crystal  symmetry  case  method  result  expt.
Li2TiF6  P42/mnm  -  r2SCAN meta-GGA  a-axis lattice constant 4.623 angstrom; lattice parameter c 8.877 angstrom  a = 4.63, c = 8.935 Å (diffraction)
MgAuCa6(100) surface  C2/m, No. 12  17.7 Å thick layer  DFT (PBEsol)  electronic density of states near the Fermi level (within about 0.2 eV) 0.897 states/eV per atom  -
NbVO4  Pmma, No. 51  neutral missing vanadium atom, 24-site supercell  r2SCAN meta-GGA  electronic density of states near the Fermi level (within about 0.4 eV) 0.152 states/eV per atom; spin polarization near the Fermi level 40.66 %; total spin magnetic moment of the cell 2.121 Bohr magnetons; maximum site-projected spin moment 0.600 Bohr magnetons  -
Mg3SeO6  R-3, No. 148  -  DFT (PBEsol)  static dielectric constant ε_0 9.1  -